AuAgN₄Te₂ in #2 by HSE06+D3 → atomic volume 28 Å³/atom
C15 Cr₂Nb, +1.2% strain applied along the [110] axis by PET-OMat-S (machine-learned potential) → atomic volume 14 Å³/atom; vs expt.: unstrained Cr2Nb (Fd-3m): volume = 14.13 Å³/atom (diffraction)
MoLi₂NaF₆ in #148, +1.5% strain applied along the [0001] axis by HSE06 → atomic volume 12 Å³/atom
CaBaF₂Br₂ in #99 by PBEsol → atomic volume 22 Å³/atom
ScIn2Ga2N5 in R3m by HSE06 → atomic volume 14 Å³/atom
Co₂YbGe₂ in #139 by rev-vdW-DF2 → atomic volume 16 Å³/atom
ZrBr₄ in #13 by rVV10 → atomic volume 32 Å³/atom
MgCaGe in #216 by PBEsol → atomic volume 25 Å³/atom